Calculated properties

Calculations on orthorhombic ZnCrVO4 (Imma, no. 74) with r2SCAN+U yield a nearest-neighbour bond length d(Zn–O) of 1.97 angstrom, a nearest-neighbour bond length d(Cr–O) of 2.00 angstrom and a nearest-neighbour bond length d(V–O) of 2.01 angstrom. With r2SCAN+rVV10, we obtain for orthorhombic SrSc2Se4 (Cmcm, no. 63) (remark: without LO-TO splitting) a highest optical phonon frequency at Γ of 293 cm⁻¹. Calculations on cubic PdAsSe (P2_13, no. 198) with r2SCAN yield a volume per atom of 19.3 Å³/atom. When PdAsSe (P213) is measured, the volume is 18.87 Å³/atom (diffraction). With r2SCAN, we obtain for monoclinic Ca11Mn2N10 (Cm, no. 8) a spontaneous polarization Ps of 26.3 μC cm⁻², a ferroelectric switching barrier (upper bound) of 38.1 meV atom⁻¹, an upper bound to the double-well depth of the polar distortion of 38.1 meV atom⁻¹, an upper bound on the ideal switching field of 26.4 MV/cm and an energy of the nonpolar reference structure relative to the polar phase of 38.1 meV atom⁻¹. Calculations on Cs2Th(AsO4)2 (I41/amd) with r2SCAN yield a nearest-neighbour bond length d(As–O) of 1.69 angstrom, a nearest-neighbour bond length d(Th–O) of 2.36 angstrom and a nearest-neighbour bond length d(Cs–O) of 3.01 angstrom. With r2SCAN+U, we obtain for triclinic MnFeTi2O6 (P1, no. 1) (at a temperature of 600 K) a third-order anharmonic force in classically sampled thermal configurations as a percent of the harmonic force of 22, a 100 × τ_4ph⁻¹/τ_total⁻¹ for heat-carrying modes of 11 and a coherences' conductivity κC as a percentage of total lattice thermal conductivity of 21. Calculations on half-Heusler HfIrSb with r2SCAN (remark: signs depend on the cell's orientation) yield a second-order non-linear optical coefficient d14 of -144 pm/V. Calculations on orthorhombic CuAl (Pnma, no. 62) with r2SCAN yield an average on-site IFC (Cu) of 108 N/m and an average on-site IFC (Al) of 115 N/m. With r2SCAN, we obtain for orthorhombic LaCrSe3 (Pnma, no. 62) (at a temperature of 300 K) a grain-interior phonon thermal conductivity parallel to a at 100 nm grain size of 1.8 W/m·K, a κL along b in a single 100 nm grain of 3.6 W/m·K and a lattice contribution to the thermal conductivity along c within one grain of size 100 nm of 1.6 W/m·K. Calculations on Y2ZnNiO6 (R-3) with r2SCAN+U yield a high-frequency relative permittivity of 7.37, a vibrational part of the static dielectric constant of 19.9, an optical refractive index of 2.71, a double refraction of 0.020, a reflectance in the transparent region below the gap of 0.213 and a high-frequency polarizability α∞ of 17.4 Å³ per formula unit. With r2SCAN with spin–orbit coupling, we obtain for holes in hexagonal LaBr3 (P63/m) a thermoelectric power (TEP) at room temperature with doping of 1e+18 per cubic centimetre of 601 uV/K, a thermoelectric power (TEP) at room temperature with doping of 1e+19 per cubic centimetre of 405 uV/K, a thermoelectric power (TEP) at room temperature with doping of 1e+20 per cubic centimetre of 223 uV/K and a thermoelectric power (TEP) at room temperature with doping of 1e+21 per cubic centimetre of 81 uV/K. With r2SCAN, we obtain for zinc oxide (remark: without LO-TO splitting) a highest optical phonon frequency at Γ of 543 cm⁻¹. Experiment gives it a highest zone-centre phonon of 551.7 cm⁻¹ (single crystal, 10 K, inelastic neutron scattering).